DFT results

r²SCAN+rVV10 gives NbW3S7Se (space group P3m1) (1 GPa) a computed band gap of 0.00 eV.
MVS gives C20H12Br2N4O4 (space group Cc) a computed band gap of 1.59 eV.
r2SCAN meta-GGA gives NbAs (space group Pnma) a R at 589 nm of 48.61 %, a real part of the complex refractive index at 589 nm of 3.666, a real part of the complex refractive index at 193 nm of 2.164 and a k at 193 nm of 2.618.
rVV10 predicts that C4H8N3O4As (space group P1) (2 GPa) (remark: doubtful) has a me* of 4.17 m_e.
r²SCANh gives β-CsPbBr3 (-3% [100] uniaxial strain) a computed band gap of 2.68 eV.
PBEsol+SOC gives BiCrO3 (space group R3c) (remark: not the ground state) a maximum local spin moment of 2.749 Bohr magnetons and a highest atom-resolved orbital moment mL in absolute value of 0.037 Bohr magnetons. In experiments on BiCrO3 (C2/c), the ordered moment is 2.55 μB (for Cr, by neutron diffraction).
HSE06 hybrid DFT predicts that rutile VO2 (space group P42/mnm) (-1.5% uniaxial strain along [110]) has a maximum local spin moment of 0.895 Bohr magnetons.
LAK gives BaBiO3 (space group Pm-3m) (at 4 GPa) a R at 589 nm of 0.578 %, a real part of the complex refractive index at 589 nm of 1.131, a k at 589 nm of 0.096, a real part of the complex refractive index at 193 nm of 2.330 and a k at 193 nm of 0.755.
DFT (PBEsol) gives LiNbO2 (space group P63/mmc) (+3% [1-100] uniaxial strain) a mean atomic volume of 9.6 Å3/atom. As measured, unstrained LiNbO2 (P63/mmc) has a volume of 9.66 Å³/atom (diffraction).
PET-OMat-S (machine-learned potential) gives Ir2Co8NiRh (space group C2) (remark: without LO-TO splitting) a highest optical phonon frequency at Γ of 255 1/cm.
r2SCAN meta-GGA gives Cu2In3Bi (space group Fmm2) a DOS within ~0.2 eV of EF of 0.382 states/eV per atom.
PET-OMat-S+D3(BJ) (machine-learned potential) gives InSeBr (space group P3m1) a mean atomic volume of 28.0 Å3/atom.
DFT (PBEsol) predicts that InGa2 (space group I4/mmm) has a computed band gap of 0.00 eV.
HSE06 hybrid DFT gives CsY2TlTe4 (space group P-6m2) a mean atomic volume of 37.1 Å3/atom.
r²SCAN+SOC predicts that CaAgBi (space group P63mc) (4 GPa) has a mean atomic volume of 24.8 Å3/atom.
HSE06 hybrid DFT predicts that BaPbCoGe2 (space group I4mm) has a mean atomic volume of 22.2 Å3/atom.
DFT (PBEsol) gives BeCu2PbSe4 (space group I-42m) a mean atomic volume of 21.8 Å3/atom.
SCAN+rVV10 gives Ru2Ir9Co (space group P4/mmm) (4.5 GPa) a DOS within ~0.4 eV of EF of 0.873 states/eV per atom, a spin polarization near EF of -1.34 % and a maximum local spin moment of 1.995 Bohr magnetons.
r2SCAN meta-GGA predicts that Cu2CdGeTe4 (space group I-4) (-3% equibiaxial strain in (001)) has a total energy per atom referenced to zero strain of 10.97 meV/atom and an average in-plane stress (tensile positive) of -2.035 GPa.
r2SCAN meta-GGA gives W2CoPt9 (space group P4/mmm) a DOS within ~0.4 eV of EF of 0.777 states/eV per atom, a spin polarization near EF of -33.11 %, a modulus of rigidity (Hill average) of 106.5 GPa, a VRH-averaged elastic modulus E of 282.9 GPa, a C11 of 379.3 GPa and a C12 of 221.7 GPa.
rVV10 gives thiourea (CH4N2S) phase VI (space group Pnma) (2 GPa) a direction-averaged hole mass mh (harmonic mean) of 1.774 m_e.
DFT (PBEsol) gives Sr2NiAg (space group P63/mmc) a compression modulus of 25 GPa.
PET-OMat-S (machine-learned potential) predicts that KMnBiCl6 (space group P312) (remark: without LO-TO splitting) has a highest optical phonon frequency at Γ of 244 1/cm.
r2SCAN meta-GGA gives TaRuCo2 (space group I4/mmm) (-0.8% biaxial strain in the (001) plane) a strain perpendicular to the (001) plane of 0.735 %.